Computed values

* CsZnSb2 [P21/c]: r²SCAN volume 38.9 Å3/atom
* scandium tellurate [P-31m]: a calculation of effective masses (r²SCAN on HSE06's structure, without spin-orbit coupling) mh* along the lightest direction 0.641 m_0, mh* along the heaviest direction 3.516 m_0, VB1–VB2 splitting at the VBM 0.60 eV
* K4AgCl5 [I4]: r²SCAN+rVV10 density ρ 2.60 g cm⁻³, decomposition energy ΔEd (compound minus competing phases) 28 meV atom⁻¹
* B2 RhBe: time-dependent r²SCAN main EELS peak energy (TDDFT) 26.0 eV
* SrPd5 [P6/mmm]: r²SCAN volume 18.7 Å3/atom; vs experiment: volume 18.37 Å³/atom (diffraction)
* potassium hexachloroplumbate [P312]: r²SCAN+rVV10 magnetization M 0.00 μ_B/atom
* ThCuBeSi2 [I-4m2]: r²SCAN+rVV10 magnetization M 0.00 μ_B/atom
* NaCaPtH6 [F-43m]: r²SCAN with the coupling to phonons electronic heat capacity coefficient γel (r2SCAN functional) 3.99 mJ/(mol K²)